Calculated properties

At the optB86b-vdW level, ZnSO4·7H2O (P212121) shows a calculated minimum vertical gap between the valence and conduction bands of 4.92 eV. According to rVV10, monoclinic GeP has an a of 15.498 Å, a cell length b of 3.715 Å, a c of 9.369 Å and a crystallographic angle β of 101.18 °. When it is measured, a = 15.14, b = 3.638, c = 9.19 Å (on the paper's own axes).